First-principles data

[HSE06+D3(BJ)] C10H8N2O2S (space group P-1): calculated Eg^dir = 3.644 eV, hole effective mass (harmonic mean over directions) = 2.153 mₑ
[SOGGA] C6H3Cl2NO2 (space group P21/m, #11), at 6 GPa: calculated Eg^dir = 1.896 eV
[LDA] Ag3GeF7 (space group R3m, #160), on the lattice of Ag3TiF7: calculated Eg^dir = 0.663 eV
[HSE06] Sn4S3Se (space group Amm2, #38), at 3 GPa: calculated Eg^dir = 0.825 eV [experimental value: SnS0.75Se0.25 (alloy, orthorhombic, Pnma): smallest direct gap = 1.2 eV (film, UV-Vis transmission)]
[DD-r²SCANH] Zr4N2O5 (space group I4cm, #108), +1% biaxial strain in the (110) plane: calculated Eg^dir = 4.142 eV
[HSE06] Ga2AlPAs2 (space group P3m1): calculated Eg^dir = 1.953 eV
[WC] perovskite KZnF3, +2.4% biaxial strain in the (110) plane, other dimensions held: calculated Eg^dir = 5.092 eV
[HSE06@PBE] ZnSiO3 (space group R32, #155): calculated Eg^dir = 5.718 eV
[MGGAC] MoSSe (space group P3m1): calculated Eg^dir = 1.034 eV
[r2SCAN] Pb2Zn3S5 (space group R3m), at 1.5 GPa: calculated Eg^dir = 1.227 eV
[DD-RSH-CAM] CsAuHgSe2 (space group Cmme, #67): calculated Eg^dir = 2.869 eV
[DD-r²SCANH] Cd4MgZnSe4Te2 (space group Pmm2), at 3 GPa: calculated Eg^dir = 2.141 eV
[HSE06] Lu3O4I (space group P4/mmm), on the lattice of Lu3O4At: calculated Eg^dir = 2.747 eV
[HSE06] PbZnTe2 (space group C2/m, #12): calculated Eg^dir = 1.097 eV
[r2SCAN] Pb3CdSeTe3 (space group Cm, #8), at 4 GPa: calculated Eg^dir = 1.140 eV
[HSE06@PBE] HfGeSi4N8 (space group Pm, #6): calculated Eg^dir = 4.347 eV